First-principles data

r²SCAN run on ZnPd3 (space group I4/mmm, No. 139) finished: volume = 14.5 Å³ per atom
HSE run on layered LiMoO2 (space group R-3m, No. 166), at 6 GPa finished: volume = 8.5 Å³ per atom
LDA run on LiPtAl2 (space group Fm-3m, No. 225) finished: volume = 13.4 Å³ per atom [experiment: volume = 13.44 Å³/atom (diffraction)]
HSE run on Hf4CN3 (space group Pm-3m, No. 221) finished: volume = 11.8 Å³ per atom